| Formula | Symmetry | Functional | Result | experimental value |
|---|---|---|---|---|
| LaSF | P63/mmc | r²SCAN | heat of formation -3.4 eV atom⁻¹ | - |
| PuSeI | Pmmn | r²SCAN+rVV10 | electric field gradient V_zz at Se 2.10 ×10²¹ V/m²; asymmetry parameter of the electric field gradient at Se 0.99; electric field gradient V_zz at I -12.0 ×10²¹ V/m²; asymmetry parameter of the electric field gradient at I 0.07; I quadrupolar coupling magnitude 199 MHz; highest ν_NQR(I) 59.7 MHz | - |
| Rb2BiPuS4 | No. 10 | r²SCAN+rVV10 | electron effective mass m_n* (density of states) 12 m_e; effective density of states at the conduction band edge at 300 K 1e+21 cm^-3; energy of the next same-spin conduction band above the lowest conduction band 0.04 eV; m_dh* 28 m_e; effective density of states in the valence band at 300 K 3.7e+21 cm^-3; energy separation to the next valence band of the same spin 0.01 eV | - |
| Mg2PdAg5 | Pbam | r²SCAN | optical absorption per unit volume of a small spherical particle in water between 400 and 700 nm 34 μm²/μm³; optical absorption per unit volume of a small spherical particle in water between 700 and 1350 nm 1.4 μm²/μm³ | - |
| C12H19Cl2N3OPd | No. 2 | r²SCAN+rVV10 | effective electron mass along a direction 12° from [010] 1.7 m_e; CB effective mass m_e* at 23° from the a* direction 4.1 m_e; electron effective mass at 15° from [1−11] 14 m_e | - |
| NaPb | I41/acd | r²SCAN | V/N 31 Å³/atom | volume = 31.04 Å³/atom (diffraction) |
| Na5BiTe4 | Immm | r²SCAN+rVV10 | E_hull 82 meV per atom; cohesive energy E_c 2.66 eV atom⁻¹; ρ_calc 4.11 g/cm3; spin-orbit-corrected formation energy per atom -0.810 eV atom⁻¹ | - |
| RbNbOI4 | No. 5 | r²SCAN+rVV10 shifted to the HSE06 gap | calculated E_onset − E_g 0.24 eV; absorption threshold for vertical transitions at α = 10 μm⁻¹ 1.99 eV; maximum theoretical PV efficiency for a 0.5-micrometer-thick absorber (direct absorption only) 23.7 % | - |